YVO2(SeO3)2 (Aem2): theory against experiment

Volume. Measurements give 12.89 Å³/atom (298 K, diffraction). Calculations give 12.88 Å³/atom with r2SCAN meta-GGA, 12.55 Å³/atom with r2SCAN+rVV10, 12.5 Å³/atom with HSE06+D3 and 13.55 Å³/atom with PBE+U.

Band gap. Experiment gives 2.7 eV (powder, UV-vis diffuse reflectance). Calculations give 1.44 eV with r2SCAN+rVV10, 1.47 eV with r2SCAN meta-GGA, 2.71 eV with HSE06+D3 and 2.54 eV with HSE06 hybrid DFT.